DFT results

## TiHfS$_{2}$Se$_{2}$ (P1, no. 1)
r2SCAN+D3(BJ) results
highest zone-center phonon frequency of the computed cell: 333.2 cm⁻¹

## In$_{3}$NaP$_{2}$Te$_{2}$ (P$\bar{4}$m2, no. 115), -2% biaxial strain parallel to (001)
r2SCAN results
E(ε) − E(0): 5.067 meV per atom
average in-plane stress (tensile positive): -1.327 GPa

## PtTiS$_{2}$Se$_{2}$ (P3m1, no. 156), -1% [1$\bar{1}$00] uniaxial strain
r2SCAN+D3(BJ) results
E(ε) − E(0): 0.835 meV per atom
uniaxial tensile stress (negative in compression): -1.275 GPa

## InCu$_{2}$Pt (P4/mmm, no. 123)
TASK results
electronic density of states near the Fermi level (within about 0.2 eV): 0.331 states/eV per atom
mean magnitude of the group velocity on the Fermi surface: 8.227 10⁵ m/s

## rock-salt GaN (Fm-3m), +1.5% biaxial strain in the (110) plane
TM results
E(ε) − E(0): 5.207 meV per atom
average in-plane stress (tensile positive): 6.215 GPa

## CdP$_{2}$ (Pna2$_{1}$, no. 33), -1% [010] uniaxial strain
GW (G0W0@PBE) results
calculated lowest direct bandgap: 2.381 eV
measured: unstrained CdP2 (P43212): band gap 2.02 eV (single crystal, 293 K)

## Cs3NaTe (Pm-3m)
PET-MAD-S 1.6 (machine-learned potential) results
volume: 84 Å^3/atom

## NiV$_{4}$ (C2/m, no. 12), +1.5% biaxial strain parallel to (001)
MS-B86bl results
electronic density of states near the Fermi level (within about 0.2 eV): 1.017 states/eV per atom